Computed values

formula; space group; case; method; calculated minimum direct energy gap [eV]; observed
GeSiO4; P21; -; GGA-PBE; 3.854; -
BaSrZrSnO6; F-43m; -; PW91; 3.998; -
RbAu3Se2; P-3m1; -; HSE06@PBE; 2.648; -
ordered CsPbI1.5Br1.5; Pmm2; -; HSE06@PBE; 1.903; CsPbI1.5Br1.5 (alloy, Pnma): band gap = 2.17 eV (film, 295 K, optical absorption)
K2NaCl3; P-3m1; -0.75% biaxial strain in the (0001) plane; GW (G0W0 from LDA); 8.083; -
Ba3Ti2SnO9; Cmm2; +2.4% uniaxial strain along [010], other dimensions held; GGA-PBE; 2.436; -
Y2Al3N5; R-3m; on the lattice of Y2Sc3N5; LDA; 1.775; -
CSi5N8; I-4; -; PBE0@PBE; 4.716; -
ordered Mg0.75Cd0.25O; Pm-3m; -1.5% biaxial strain in the (111) plane, other dimensions held; HSE; 4.722; -
ordered Sc0.5Al0.5N; P4/mmm; -; rVV10; 0.788; -
ordered In0.5Al0.5BN2; R3m; -; vdW-DF-C09; 0.944; -
sillimanite (Al2SiO5); -; -; HSE; 7.227; band gap = 9.1 eV (single crystal, XPS valence edge plus core-level electron energy loss onset)
ordered MgSn0.5Si0.5O3; R3; -; GGA-PBE; 3.506; -
Cd6S3Se2Te; P31m; +3% uniaxial strain along [1-100], other dimensions held; PBE0@PBE; 1.920; -
ordered W0.25Mo0.75O3; Pm; +1.2% uniaxial strain along [100]; HSE06@PBE; 4.126; -
ordered Ba0.5Sr0.5TiO3; Amm2; at 8 GPa; r²SCAN; 2.512; Ba0.5Sr0.5TiO3 (alloy, Pm-3m): smallest direct gap = 3.96 eV (film, optical transmittance)